DFT results

When 4H-ZnS (P63mc) is calculated with Stillinger-Weber (force field), the volume per atom is 19.7 A^3/atom. In the lab, it shows a volume of 19.81 Å³/atom (4-layer polytype, diffraction).

When Al1 Ga1 O3 (R3) is calculated with r2SCAN, the volume per atom is 9.5 A^3/atom.

We ran rev-vdW-DF2 on Re1 Te2 (R3m) (external pressure of 1.5 GPa) and found that its volume per atom is 25.1 A^3/atom.

We ran LDA on cubic NbN and found that its volume per atom is 10.2 A^3/atom. Measurements on it find a volume of 10.57 Å³/atom (diffraction).